First-principles data

| compound | space group | system | method | average volume per atom [A^3/atom] | lab value |
|---|---|---|---|---|---|
| Nd$_2$VCrO$_6$ | P4/mmm | - | PBE | 11.5 | - |
| SnTi$_3$O$_8$ | P3m1 | - | SevenNet-l3i5 (machine-learned potential) | 25.9 | - |
| InAlO$_3$ | I4/mcm | - | LDA | 9.7 | - |
| TiIrO$_4$ | Cmmm | +0.5% uniaxial strain along [001] | LDA | 10.3 | - |
| Ca$_3$SnS | Pm$\bar{3}$m | - | PBE | 30.0 | - |
| Ruddlesden-Popper Sr2ZrO4 | I4/mmm | +1.6% biaxial strain in the (001) plane | revTPSS | 16.0 | - |
| ε-Ag$_3$Sn | - | - | PBE | 19.4 | volume = 18.49 Å³/atom (diffraction) |
| ZnGeSn$_2$N$_4$ | I$\bar{4}$ | - | PBEsol | 14.0 | - |
| Ga$_6$AlP$_2$As$_5$ | Cm | +1% uniaxial strain along [100] | GFN1-xTB (tight binding) | 23.3 | - |
| Ag$_5$CuSn$_2$ | Pmm2 | -1.5% uniaxial strain along [100] | PBE | 18.8 | - |
| hcp Cu | P6$_3$/mmc | -1% biaxial strain in the (0001) plane | EAM (force field) | 11.6 | unstrained Cu (Fm-3m): volume = 11.81 Å³/atom (diffraction) |
| BiSc3N4 | C2/m | - | PBEsol | 12.5 | - |
| Sb$_2$GaP$_2$As | P3m1 | - | PBE+D3(BJ) | 27.4 | - |
| MnCu$_2$Ti$_2$F$_{14}$ | Cm | - | PBE+U | 13.7 | - |
| Pb$_3$ZnSnS$_5$ | I4mm | - | PBEsol | 24.0 | - |
| HfZr2TiO8 | C222 | C222 order with 100% unlike pairs | PBEsol+U | 13.5 | - |
| Tl$_2$MnI$_6$O$_{18}$ | R$\bar{3}$ | - | PBE+U | 16.8 | - |
| CuZr | R$\bar{3}$m | - | PET-OMat-S (machine-learned potential) | 18.2 | - |
| HfTiI$_8$ | P2 | - | PBE+D3(BJ) | 38.1 | - |
| hexagonal HfRuP | - | - | MACE-MPA-0 (machine-learned potential) | 15.0 | - |
| Cd$_4$SeTe$_3$ | Cm | - | PW91 | 34.6 | - |
| PtPdSi | F$\bar{4}$3m | +1.5% uniaxial strain along [001] | PBE | 15.7 | - |
| Hf2TiWO8 | Pmmm | - | PBEsol | 11.6 | - |
| Mg$_3$ZnTe$_4$ | P$\bar{4}$m2 | - | LDA | 31.1 | - |
| La$_3$Mg | Pm$\bar{3}$m | - | r2SCAN+D3(BJ) | 32.9 | - |
| SnHfBa2Te6 | P-3m1 | at a pressure of 3 GPa | PBE | 32.5 | - |
| YTe | P$\bar{6}$m2 | +0.75% biaxial strain in the (0001) plane | MACE-MPA-0 (machine-learned potential) | 29.6 | unstrained YTe (Fm-3m): volume = 28.57 Å³/atom (diffraction) |
| SrGeP$_2$ | P3m1 | - | PET-OMat-S (machine-learned potential) | 29.0 | - |
| Sr$_2$TiZnO$_6$ | P4/mmm | - | MACE-MPA-0 (machine-learned potential) | 12.5 | - |
| 3R-MoSSe | R3m | - | LDA | 17.9 | - |
| Sc$_3$TiO$_6$ | P$\bar{6}$2m | - | WC | 13.9 | - |
| Pb$_2$NbTiO$_6$ | P4/mmm | +1% uniaxial strain along [110] | MACE-MPA-0 (machine-learned potential) | 13.3 | - |